Simulation summary

Formula, Space group, Case, Theory, Remark, Result, observed
MgHfZrAg, P4mm, "(1 1 0) facet, 6.7 Å thick film", mTASK, -, E_vac − EF 3.13 eV, -
BaVF6, R-3m, "(11-20) surface, 7.4 Å film", HISS, -, conduction band minimum below the vacuum level 4.92 eV, -
CdHg4ZnS6, Cm, -, r²SCAN, -, conduction-band effective mass 0.06 mₑ, -
Sn2Ge2SSe7, P3m1, "neutral S antisite on the Se site (site 4 of 7), cell size N_atoms = 36", LDA, -, computed energy gap between occupied and unoccupied states 0.000 eV, -
ordered HfS0.5Se1.5, P21/m, -, r2SCAN+D3(BJ), -, average layer spacing d_avg 6.156 angstrom, -
inverse perovskite Ca3TlN, -, "neutral native Ca interstitial, cell size N_atoms = 40", LDA, -, DOS within ~0.4 eV of EF 0.668 states/eV per atom, -
Ga6As5Sb, P3m1, "neutral As monovacancy (site 2 of 5), vs. pure elements, 36 atoms/cell", r2SCAN+D4, doubtful: it includes the strain energy of another functional's geometry, E_f 3.69 eV, -
HfFeIrGa, F-43m, "(110) surface, 4.3 Å film", MS0, doubtful: it includes the strain energy of another functional's geometry, surface formation energy 2.06 J m⁻², -
lead(IV) oxide, Pnma, "Ir-for-Pb substitution, 1 of 8 replaced", OFR2, -, DOS within ~0.4 eV of EF 0.100 states/eV per atom, -
Cs2Tl3Cl5, C2/m, -, HSE06, -, cell volume per atom 38.6 A^3/atom, -
Rb2MnI6, Fm-3m, "neutral I monovacancy, vs. pure elements, 36 atoms/cell", LDA, doubtful: it includes the strain energy of another functional's geometry, E_f 1.10 eV, -
Sc5ZrN6, C2/m, "(0 1 0) facet, 4.8 Å thick film", LDA, -, computed bandgap energy 0.00 eV, -
Mo4Co3Ir, Pmm2, -, r²SCAN, -, cell volume per atom 13.3 A^3/atom, -
SiO2, Ibam, "Ir substituting for Si (site 1 of 2), 8.33% Ir", BEEF-vdW, -, total spin moment per cell 1.001 Bohr magnetons; maximum site-projected spin moment 0.625 Bohr magnetons, -
ordered GaTe0.5Se0.5, P-6m2, "neutral Te monovacancy, cell size N_atoms = 32", HSE06+D3(BJ), -, computed largest energy gap near the Fermi level 0.558 eV; computed energy gap between occupied and unoccupied states 0.558 eV, "GaTe0.5Se0.5 (alloy, monoclinic, C2/m): band gap = 1.8 eV (nanostructure, photoluminescence)"
Te2SeSO8, Cm, -, r²SCAN, -, average nearest-neighbor distance around S (CN = 3) 1.548 angstrom; average nearest-neighbor distance around Se (CN = 3) 1.719 angstrom, -
Sc3PtGa2Al3, P-62m, -, MACE-MPA-0 (machine-learned potential), -, stiffness matrix element C44 78.70 GPa; νH 0.241; longitudinal sound speed in the polycrystalline material 5.533 km/s; transverse sound velocity vt of the polycrystalline aggregate 3.231 km/s; Debye temperature from elastic constants 407.5 K, -
Sr2NiCuP2, P-6m2, "(11-20) surface, 4.0 Å film", AM05, -, DOS within ~0.2 eV of EF 0.642 states/eV per atom, -
Pd4Cu, I4/mmm, "(110) surface, 7.7 Å film", PBEsol, -, DOS within ~0.2 eV of EF 1.626 states/eV per atom, -
V4Mo5, C2/m, -, HSE06, doubtful: it includes the strain energy of another functional's geometry, E_form -0.14 eV per atom, -
CaMgNi2In4, Amm2, "(0 1 0) facet, 10.5 Å thick film", PBEsol, doubtful, DOS within ~0.2 eV of EF 0.534 states/eV per atom, -
PbSnS2, C2/m, "(0 1 0) facet, 8.2 Å thick film", r²SCAN, -, conduction band minimum below the vacuum level 3.27 eV, -
ZrTa8Nb2, C2/m, "(0 0 1) facet, 14.3 Å thick film", r²SCAN, -, mean nearest-neighbour (NN) spacing 2.789 angstrom; slab thickness d between the centres of the outermost atoms 13.26 angstrom; separation of the closest pair of atoms 2.696 angstrom, -
BaEuFe2O5, P4/mmm, "neutral native O interstitial, vs. pure elements, 36 atoms/cell", r²SCAN, not the ground state, E_f -2.06 eV, -
Sb4Te2Se, C2/m, "neutral Te monovacancy (site 1 of 2), vs. pure elements, 42 atoms/cell", N12, doubtful: it includes the strain energy of another functional's geometry, E_f 1.44 eV, -
TaNbIn, I4mm, "Sn-for-In substitution, 1 of 9 replaced", PBEsol, -, energy of substitution -0.65 eV, -
ordered InTe0.25S0.75, Pm, "Ge-for-In substitution (site 3 of 4), 12.5% Ge-doped", HSE06, -, computed largest energy gap near the Fermi level 0.310 eV; computed energy gap between occupied and unoccupied states 0.000 eV, -
Pd2NiSn, P4/mmm, -, TM, "doubtful: the average over energy may be far from the value at the Fermi level itself, and can even change the other way", DOS within ~0.4 eV of EF 0.645 states/eV per atom, -
KCNSe, P21/c, "(0 1 0) facet, 11.2 Å thick film", HSE06, -, mean nearest-neighbour (NN) spacing 1.741 angstrom; slab thickness d between the centres of the outermost atoms 10.95 angstrom; separation of the closest pair of atoms 1.165 angstrom, -
CaScCu2Ge2, P-3m1, -, LDA, -, DOS within ~0.2 eV of EF 0.419 states/eV per atom, -
Li2IrI2Br4, C2/m, -, r2SCAN+D3(BJ), -, G_VRH 6.92 GPa; Hill-averaged Young's modulus 18.42 GPa; νH 0.331, -
CaCo4P2, P42/mnm, "Zr-for-Ca substitution, 1 of 4 replaced", r²SCAN, -, DOS within ~0.4 eV of EF 0.905 states/eV per atom, -